{"compound": "nickel manganese tungsten oxide (NiMnWO₆)", "space_group": "#102", "method": "r²SCAN+U", "theoretical minimum direct band gap [eV]": 1.62}
{"compound": "mercury hafnium fluoride (HgHfF₆)", "space_group": "#174", "method": "HSE", "theoretical minimum direct band gap [eV]": 5.83}
{"compound": "ilmenite NaBiO₃", "space_group": "#148", "method": "HSE", "theoretical minimum direct band gap [eV]": 2.74, "theoretical band gap including spin-orbit coupling [eV]": 2.67, "measured": "band gap 2.62 eV"}
{"compound": "Sb2O3", "space_group": "Fd-3m", "method": "HSE", "theoretical minimum direct band gap [eV]": 4.51, "measured": "Sb2O3 (orthorhombic, Pccn): optical gap 3.3 eV"}
{"compound": "Sr₉P₅N₁₂", "space_group": "#12", "method": "HSE", "theoretical minimum direct band gap [eV]": 1.46, "crystallographic density D_x [g/cm3]": 4.45, "decomposition energy ΔE_d (compound minus competing phases) [meV/atom]": 52}
{"compound": "cesium copper indium chloride (Cs₂CuInCl₆)", "space_group": "#139", "method": "HSE", "theoretical minimum direct band gap [eV]": 1.46}
{"compound": "Na-Sn compound NaSn", "space_group": "#142", "method": "HSE", "theoretical minimum direct band gap [eV]": 0.75}
{"compound": "cesium gold chloride (CsAuCl₂)", "space_group": "#166", "method": "HSE", "theoretical minimum direct band gap [eV]": 4.33}
{"compound": "sanguite (KCuCl3)", "space_group": "P21/c", "method": "HSE", "theoretical minimum direct band gap [eV]": 2.97}
{"compound": "CsLiHfO3", "space_group": "Cmcm", "method": "HSE", "theoretical minimum direct band gap [eV]": 6.08}
{"compound": "cesium sodium chloride (CsNaCl₂)", "space_group": "#166", "method": "GGA-PBE", "theoretical minimum direct band gap [eV]": 4.60}
{"compound": "BaSnSiS₄", "space_group": "#4", "method": "HSE", "theoretical minimum direct band gap [eV]": 2.91}
{"compound": "Li2CoBr2Cl2", "space_group": "Cmmm", "method": "HSE", "theoretical minimum direct band gap [eV]": 3.66, "crystallographic density D_x [g/cm3]": 3.42}
{"compound": "K2LiLuF6", "space_group": "Fm-3m", "method": "HSE", "theoretical minimum direct band gap [eV]": 9.10}
{"compound": "Ag2PdO2", "space_group": "Immm", "method": "r²SCAN+rVV10", "theoretical minimum direct band gap [eV]": 1.14}
{"compound": "TiI₃Br", "space_group": "#7", "method": "HSE", "theoretical minimum direct band gap [eV]": 2.01}
{"compound": "Ra2AlNbO6", "space_group": "Fm-3m", "method": "HSE", "theoretical minimum direct band gap [eV]": 4.50}
{"compound": "Cd₂GeSe₄", "space_group": "#82", "method": "HSEsol", "theoretical minimum direct band gap [eV]": 1.87, "crystallographic density D_x [g/cm3]": 5.58, "decomposition energy ΔE_d (compound minus competing phases) [meV/atom]": 3}
{"compound": "lutetium nickel manganese oxide (Lu₂NiMnO₆)", "space_group": "#14", "method": "r²SCAN", "theoretical minimum direct band gap [eV]": 2.09, "measured": "band gap 1.56 eV (UV-visible absorption)"}
{"compound": "terbium magnesium cobalt oxide (Tb₂MgCoO₆)", "space_group": "#14", "method": "r²SCAN+U", "remark": "4f levels left out", "theoretical minimum direct band gap [eV]": 1.75}
{"compound": "cesium lead fluoride (CsPb₂F₅)", "space_group": "#119", "method": "PBE0", "theoretical minimum direct band gap [eV]": 5.77, "crystallographic density D_x [g/cm3]": 5.99, "decomposition energy ΔE_d (compound minus competing phases) [meV/atom]": 67}
{"compound": "barium thorium iodide (BaThI₆)", "space_group": "#5", "method": "r²SCAN", "theoretical minimum direct band gap [eV]": 3.48}
{"compound": "sodium zinc oxide (Na₂Zn₄O₅)", "space_group": "#12", "method": "HSE", "theoretical minimum direct band gap [eV]": 2.54}
{"compound": "PdSe₆Br₂", "space_group": "#2", "method": "HSE", "theoretical minimum direct band gap [eV]": 1.62}